Simulation summary

Crystal, Symmetry, System, Functional, Remark, Result, observed
In₂GeSe, I4̄2d, -, r2SCAN+rVV10, -, shear modulus μ 22 GPa; elastic modulus 57 GPa, -
SnSeS (100), P2₁/c, -, r2SCAN+rVV10, -, surface energy 0.13 J m⁻², -
Fe₅Sn₇, I4mm, -, DFT (r2SCAN), -, density 7.88 g/cc; energy above the convex hull of competing phases 156 meV atom⁻¹; cohesive energy Ec 3.69 eV per atom; D(EF) 0.51 per eV per atom, -
Pb₃(AsO₄)₂, C2/c, -, "AMSET without the carriers' screening of phonons (r2SCAN's bands fitted to HSE06's, with spin-orbit coupling)", -, "AMSET electron drift mobility at T = 900 K 2 cm²/Vs; AMSET power factor at 900 K and optimal electron doping 1.5 μW/(cm K²); AMSET-predicted Seebeck coefficient α at 900 K for 10¹⁹ cm⁻³ electron doping -411 μV/K; peak n-type ZT at 900 K with an assumed lattice thermal conductivity 0.12; μe (AMSET, 900 K, second-best axis) 2 cm²/Vs; electron POP scattering rate at 900 K (undoped crystal) 976.1 per ps", -
PdAg7, Fm-3m, -, DFT (r2SCAN), -, ΔHf -0.04 eV per atom, -
ZnInGaO₄, R3m, -, hybrid DFT (HSE06), -, calculated Eg 3.04 eV, "ZnInGaO4 (R-3m): band gap = 3.27 eV (powder, optical gap)"
ThAgSn2, I4/mmm, -, r2SCAN+rVV10, -, ΔHf -0.46 eV per atom, -
BaAu2P4, Fddd, -, "AMSET without the carriers' screening of phonons (r2SCAN's bands fitted to HSE06's, with spin-orbit coupling)", -, hole mobility at 600 K (AMSET) 40 cm²/Vs; AMSET-predicted Seebeck coefficient α at nh = 10¹⁹ cm⁻³ and T = 600 K 400 μV/K; second-best-axis μp at 600 K computed with AMSET 44 cm²/Vs; hole POP scattering rate at 600 K (undoped crystal) 139.0 per ps; polar optical phonon (POP) fraction of intrinsic hole scattering at 600 K 94 %; AMSET p-type PF_best/PF_worst at 600 K and the optimal doping for the best axis 495.9, -
ordered In₀.₁₂₅Ga₀.₈₇₅Bi, F4̄3m, -, r2SCAN+rVV10, -, compression modulus 44 GPa, -
RaSrZr₂O₆ (100), P4/mmm, -, DFT (r2SCAN), -, surface energy 1.14 J m⁻², -
Y₅AlTe₄, I4/m, -, "r2SCAN+rVV10, for the best-conducting or the mean polarisation", above a zero of ε1 at 1.32 eV that is too damped to count, ħω_p of the lowest plasmon (most conductive polarisation or polarisation average) 15.61 eV, -
Ti2P, P-62m, (0001) surface, DFT (r2SCAN), -, surface energy 2.16 J m⁻², -
rock-salt ZrC, Fm3̄m, -, "phonons alone in PBEsol, at 300 K", -, electron MFP at room temperature 22.2 nm, -
MgGa₂Te₄, I4̄, temperature: 300, "Boltzmann equation in PET-MAD, on a structure that the potential relaxed and DFT didn't", -, "orientationally averaged κph at room temperature from the BTE with MLIP force constants 4.74 W m⁻¹ K⁻¹; largest eigenvalue of the κl tensor at room temperature (MLIP + BTE) 5.90 W m⁻¹ K⁻¹; lattice thermal conductivity along the least conductive direction at room temperature (BTE, machine-learned potential) 4.16 W m⁻¹ K⁻¹; anisotropy factor κ_lat(max)/κ_lat(min) at room temperature from the BTE with MLIP force constants 1.42; isotopically pure mean κL at room temperature (MLIP, BTE) 4.85 W m⁻¹ K⁻¹; average phonon linewidth-to-frequency ratio at room temperature from the Boltzmann transport equation with a machine-learned interatomic potential 0.80 %", -
HfMoTc, Cmcm, -, r2SCAN+rVV10, -, compression modulus 225 GPa, -
Sr₇Mn₇O₂₀, P2/m, -, r2SCAN+U, -, shear modulus μ 109 GPa; elastic modulus 267 GPa, -
NaCrP₂S₆ (101), P2₁/c, -, DFT (r2SCAN), perhaps lowered by a distortion, surface energy 0.15 J m⁻², -
Hf2S, P63/mmc, -, optB86b-vdW, -, ΔHf -1.10 eV per atom, -
ordered Hf₀.₇₅Ti₀.₂₅C, Pm3̄m, -, "r2SCAN, from the optical spectrum", -, intraband plasma frequency 3.51 eV, -
InAsO₃, Pnma, -, PBE0, -, high-frequency dielectric constant ε∞ 4.39; minimum optical phonon frequency at q = 0 88 cm-1; highest zone-centre vibrational frequency including the LO shift 760 cm-1, -
KSr(CO₃)F, P6̄m2, -, DFT (r2SCAN), -, density 3.04 g/cc; energy above the convex hull of competing phases 8 meV atom⁻¹; cohesive energy Ec 5.41 eV per atom, -
LaGeH, Cmcm, -, DFT (r2SCAN), "without scattering by electrons; metallic, and in good metals electrons carry most of the heat; the lattice part leaves out scattering by electrons, so may be too high", "a-axis lattice thermal conductivity at room temperature (r2SCAN, phonon BTE) 11.83 W m⁻¹ K⁻¹; κph(300 K) parallel to b from the Peierls–Boltzmann equation at the r²SCAN level 6.97 W m⁻¹ K⁻¹; c-axis lattice thermal conductivity at room temperature from the Boltzmann transport equation with r2SCAN 15.85 W m⁻¹ K⁻¹; isotropic average of the lattice thermal conductivity tensor at room temperature without isotopic disorder (phonon Boltzmann equation, r2SCAN meta-GGA) 12.29 W m⁻¹ K⁻¹; r2SCAN-BTE phonon thermal conductivity at room temperature, maximised over all directions 15.85 W m⁻¹ K⁻¹", -
ordered AlSb₀.₅P₀.₅, I4̄2d, -, DD-r2SCANH with spin-orbit coupling, -, lowest direct band-to-band transition energy minus band gap in DD-r2SCANH 0.00 eV, -
Ca3V2O8, C2/m, -, r2SCAN+rVV10, -, ΔHf -3.12 eV per atom, Ca3V2O8 (R3c): formation enthalpy = -3782.5 kJ/mol (298 K)